Calculated properties

zinc-blende BeSe (space group F-43m) by PBE0 → a 5.151 Å; vs measured: a = 5.139 Å (sphalerite, 298 K)
alpha-Dy₂S₃ by PBE+D3 → a 7.210 Å, b lattice parameter 3.849 Å, unit-cell edge length c 15.014 Å; vs measured: a = 10.624, b = 3.866, c = 10.444 Å (X-ray diffraction, on the paper's own axes)
calomel (HgCl), on the r2SCAN+rVV10 structure by G0W0 from PBE → calculated band gap 3.7 eV; vs measured: band gap 3.5 eV
scheelite-type BaMoO₄ by PBE+D3 → bulk modulus B0 60 GPa; vs measured: bulk modulus 56 GPa (scheelite, high-pressure synchrotron powder X-ray diffraction)
MgZn2-type HfMn₂ by r2SCANh → formation enthalpy -0.1 eV atom⁻¹; vs measured: formation enthalpy -61 kJ/mol (give or take 0.021, by direct synthesis calorimetry)
Cr2 O12 S3 (space group R3̄) by r2SCAN+D4 → V/N 12 Å³/atom; vs measured: volume 12.30 Å³/atom (diffraction)
H2 O7 Ti3 (space group C2/m) by rev-vdW-DF2 → a 15.995 Å, b lattice parameter 3.740 Å, unit-cell edge length c 9.455 Å, interaxial angle β 98.73 °
Ag1 Bi1 P2 S6 (space group P1̄), on the r2SCAN+rVV10 structure by G0W0 and the Wannier-Mott model, for the lowest exciton, which may be dark or indirect (remark: estimated for the indirect exciton, with the direct one at 2.18 eV, and with the binding by the Wannier–Mott model) → calculated optical bandgap 1.97 eV; vs measured: band gap 1.7 eV (powder, 295 K, diffuse reflectance)
trippkeite CuAs₂O₄ by DFT-HSE06 → net magnetic moment μ 0.1 μB per atom; vs measured: saturation moment per atom 0.15 μB (tetragonal trippkeite (schafarzikite type), 1.85 K, SQUID magnetization)
zircon-type CeVO₄ by r2SCAN+D3, Reuss's bound, as under hydrostatic pressure → bulk modulus B0 108 GPa; vs measured: bulk modulus 112 GPa (powder, high-pressure XRD)
Cd1 Cs1 Se3 Tb1 (space group Cmcm) by HSE06+D3 (remark: 4f levels left out) → calculated band gap 3.0 eV; vs measured: band gap 2.67 eV (single crystal, (010) face)
beta-KBiSe₂ by r2SCAN+D4 → a 4.265 Å, unit-cell edge length c 22.977 Å; vs measured: a = 4.264, c = 23.029 Å (298 K, diffraction)